When nickeline (NiAs) (under biaxial strain of -1% in the (0001) plane) is calculated with DFT (LDA), the cell volume per atom is 13.4 A^3/atom. In experiments on unstrained NiAs (P63/mmc), the volume is 14.07 Å³/atom (diffraction).

When LiAg (space group I4$_{1}$/amd) is calculated with DFT-PBEsol, the incompressibility is 53 GPa.

We ran DFT-PBEsol on RhNiAl2 (space group P4/mmm) and found that its electrical resistivity at 300 K is 9.9 μΩ-cm.

We ran DFT-PBEsol on zircon-type LuPO$_{4}$ (space group I4$_{1}$/amd) (under 6 GPa) and found that its incompressibility is 189 GPa. In experiments on LuPO4 (I41/amd), the bulk modulus is 184 GPa (powder, high-pressure X-ray diffraction).

We ran HSE06@PBE on hexagonal ZnTe (space group P6$_{3}$mc) (under 3 GPa) and found that its calculated minimum vertical band gap is 2.462 eV. When ZnTe (P63mc) is measured, the band gap is 2.3 eV (nanostructure, micro-photoluminescence of single nanowires at room temperature).

When BN (space group P-6m2) is calculated with r2SCAN+rVV10, the energy difference ΔE with respect to the wurtzite phase is -44.89 meV atom⁻¹.

When SnPb$_{2}$S$_{3}$ (space group I4/mmm) is calculated with DFT-PBEsol (remark: without LO-TO splitting), the highest optical phonon frequency at Γ is 200 1/cm.

We ran DFT-PBEsol on NiAs-type PtSn (space group P63/mmc) (-3.6% biaxial strain in the (0001) plane, other dimensions held) and found that its electrical resistivity at 300 K is 7.7 μΩ-cm.

When CaMg2Bi2 (space group P-3m1) is calculated with HSE06@PBE, the calculated E$_{gap}$ is 1.16 eV.

When Si is calculated with SCC-DFTB (tight binding), the cell volume per atom is 20.3 A^3/atom. In the lab, it shows a volume of 20.02 Å³/atom (298 K, diffraction).

When C15 Ir$_{2}$La is calculated with vdW-DF2, the calculated E$_{gap}$ is 0.00 eV. Experiment gives it a band gap of 0 eV (a metal, no gap).

We ran PET-MAD-S 1.6+D3(BJ) (machine-learned potential) on ZnNaAs (space group P4/nmm) (under biaxial strain of -1.5% in the (001) plane) and found that its E$_{strain}$ is 3.106 meV atom⁻¹ and its mean in-plane stress σ$_{∥}$ (positive = tensile) is -1.769 GPa.